First-principles data

At the rSCAN level, an In-for-Mg substitution in MgAl$_3$B$_8$ (#191) (substituted fraction x = 1/4) (remark: doubtful: the k-mesh, or the interpolation on it, may be too coarse) shows a density of states within about 0.4 eV of the Fermi energy of 0.110 states/eV per atom.

According to SevenNet-l3i5 (machine-learned potential), In4Ga4As6SbP (Pm) has an average volume per atom of 27 A^3/atom.

At the HSE06@PBE level, an isolated sheet of SnGeSeTe (#26) (2-layer) shows a calculated bandgap of 1.1 eV.

At the PBEsol level, Cu$_2$CdTiS$_4$ (#121) shows an average volume per atom of 20 A^3/atom.

At the PBEsol level, a Sn-for-Mn substitution in InMnO$_3$ (#194) (25% Sn doping) (remark: not the ground state) shows a unit-cell parameter a of 3.442 Å, a c-axis length of 11.80 Å, a mean dopant–neighbour distance over the 5 closest atoms of 2.045 Å and a ΔV/V (per-atom volumes) of 5.769 %.

In experiments on WMoS2Se2 (alloy, P63/mmc), the optical gap is 1.74 eV (nanostructure, UV-Vis absorbance). According to PBE0@PBE, a neutral Se-site vacancy in WMoS$_2$Se$_2$ (#187) (24 atoms/cell) has a calculated max. energy gap near E$_F$ of 1.544 eV and a calculated HOMO-LUMO gap of 1.544 eV.

At the HSE06@PBE level, In$_2$Ga$_2$SSe$_3$ (#8) shows a calculated smallest direct gap of 1.347 eV.

According to SevenNet-0 (machine-learned potential), Na$_8$TiSiO$_8$ (#1) has a speed of sound (shear waves, polycrystal) of 3.230 km s⁻¹ and a θ$_D$ from the mean sound velocity of 445.5 K.

At the PBE level, a PtNiGeSi(010) slab (#26) (film thickness 17.7 Å) shows a density of states within about 0.2 eV of the Fermi energy of 0.409 states/eV per atom.

At the PBEsol level, Tl2ClBr (R-3m) shows an elastic tensor component C$_{33}$ of 26.17 GPa, an elastic tensor component C$_{44}$ of 15.14 GPa, a Poisson's ratio ν$_H$ in the Hill approximation of 0.351, a v$_L$ (polycrystal) of 2.227 km s⁻¹, a speed of sound (shear waves, polycrystal) of 1.066 km s⁻¹ and a θ$_D$ from the mean sound velocity of 111.0 K.

At the PBE+rVV10L+U level, an isolated sheet of CrBr$_2$Cl shows an ionization potential of 6.9 eV.

At the r2SCAN level, a neutral O-site vacancy (next to 1 Ti and 2 W) in WTiO$_4$ (#30) (supercell size: 24 atoms, reference: pure elements) (remark: doubtful: it includes the strain energy of another functional's geometry) shows an E$_{form}$ of 5.2 eV.

When CdGa2S4 (I-4) is measured, the band gap is 3.44 eV (298 K, direct; nature of gap disputed, absorption). At the PBEsol+D3 level, defect chalcopyrite CdGa$_2$S$_4$ shows a calculated max. energy gap near E$_F$ of 2.366 eV and a calculated HOMO-LUMO gap of 2.366 eV.

As measured, Cu (Fm-3m) has a mean surface energy of 1.67 J/m² (near melting point). At the WC level, a hcp Cu(0001) slab (#194) (film thickness 4.1 Å) (remark: doubtful: it includes the strain energy of another functional's geometry) shows a surface energy γ of 1.5 J/m2.

At the PBEsol level, a P-for-Ge substitution (site 1 of 3) in Pb$_2$Si$_3$Ge$_5$ (#119) (4% P doping) shows a unit-cell parameter a of 4.095 Å, a c-axis length of 29.61 Å, a mean dopant–neighbour distance over the 4 closest atoms of 2.520 Å and a ΔV/V (per-atom volumes) of -0.269 %.

According to PBE, a sheet of Ga3Se2S (Cm) (1 layer) has an EA of 3.8 eV.

At the PBEsol+D3(BJ) level, an isolated sheet of In$_2$AlGaSe$_4$ shows an ionization potential of 5.3 eV.

At the PET-OMAD-S (machine-learned potential) level, a neutral S-site vacancy (site 1 of 4) in MgZn$_3$S$_4$ (#156) (32-atom supercell at +1% equibiaxial strain parallel to (0001), pure elements as reservoirs) shows an E$_{form}$ of 3.7 eV.

At the r2SCAN level, a slab cut parallel to the (001) plane of PtCu$_2$Al$_2$ (~13 Å slab cut parallel to {110} of the tetragonal parent structure, with Ag occupying the outermost Cu sites) shows a density of states within about 0.2 eV of the Fermi energy of 0.295 states/eV per atom.

According to SevenNet-l3i5+D3(BJ) (machine-learned potential), Bi$_2$Sb$_2$SeTe$_5$ (#8) has a G$_H$ of 15.36 GPa and an E$_{VRH}$ of 40.43 GPa.

According to PBE, a W-for-Sc substitution in CsCl-type ScCu (substituted fraction x = 1/16) has a unit-cell parameter a of 3.242 Å, a mean dopant–neighbour distance over the 8 closest atoms of 2.676 Å and a ΔV/V (per-atom volumes) of -1.490 %.

At the PBE+D3(BJ) level, TiNbW2S4Se4 (P-6m2) shows a unit-cell parameter a of 3.290 Å and a c-axis length of 24.48 Å.

At the HSE06 level, the (100) surface of Pb4SnSe5 (I4/mmm) (8.6 Å film) shows a calculated smallest direct gap of 1.298 eV.

According to r2SCAN, GeSnO$_4$ (#65) has a calculated smallest direct gap of 1.768 eV.

According to r2SCAN, a slab cut parallel to the (100) plane of SrSnP (approximately 9 Å thick, indexed in the ordered unit cell, with Bi on the outermost Sn sites) (remark: doubtful) has a density of states within about 0.2 eV of the Fermi energy of 0.348 states/eV per atom.

Experimentally, Pd (fcc, Fm-3m) has a mean surface energy of 2.1 J/m². At the PBEsol level, a fcc Pd(111) slab (film thickness 11.2 Å) shows a surface energy γ of 1.7 J/m2.

At the PBE+D3(BJ) level, Bi2Sb2Se3TeS2 (Pm) shows a calculated density of 6.637 g/cc, an average nearest-neighbour interatomic distance of 2.817 Å, a unit-cell parameter a of 7.045 Å, a b lattice parameter of 4.071 Å, a c-axis length of 9.793 Å and a β (conventional cell) of 103.8 degrees.

According to PET-OMAD-S (machine-learned potential), a P-for-N substitution in anti-ReO3 Cu$_3$N (substituted fraction x = 1/8) has a ΔE$_{sub}$ of 0.4 eV.

According to PET-OMat-S (machine-learned potential), the (100) surface of ThBi2 (P4/nmm) (11.3 Å film) has a surface energy γ of 0.8 J/m2.

According to BLYP, a (111) film of Rb2SbCl6 (about 12 Å thick, with Cs for the outermost Rb) has a density of states within about 0.2 eV of the Fermi energy of 0.383 states/eV per atom.

According to optB88-vdW, an isolated sheet of NbSnPtSe$_5$S has a ΔE$_{mix}$ vs. isostructural 2D NbSnPtS$_6$ and 2D NbSnPtSe$_6$ of -8.509 meV/atom.

According to PBEsol, a neutral O-site vacancy (next to 2 Cd, 1 Sn and 1 Zn) in CdZnSnO$_4$ (#74) (supercell size: 28 atoms, reference: pure elements) has an E$_{form}$ of 3.2 eV.